With DD-PBE0, we obtain for wurtzite AlSb in P63mc (-2.25% biaxial strain in the (0001) plane, other dimensions held) a calculated smallest direct gap of 1.694 eV. When unstrained AlSb (F-43m) is measured, the smallest direct gap is 2.3 eV.
With HSE06, we obtain for ZnCa<sub>2</sub>Te<sub>2</sub>S in Immm, orthorhombic a calculated smallest direct gap of 2.300 eV.
With DD-PBE0, we obtain for Sn<sub>3</sub>Mg<sub>4</sub>GeP<sub>8</sub> in P1, triclinic a calculated smallest direct gap of 2.196 eV.
With HISS, we obtain for CsZnBiBr<sub>6</sub> (cesium zinc bismuth bromide) in P312, trigonal (lattice fixed to that of CsCdBiBr<sub>6</sub>) a calculated smallest direct gap of 4.650 eV.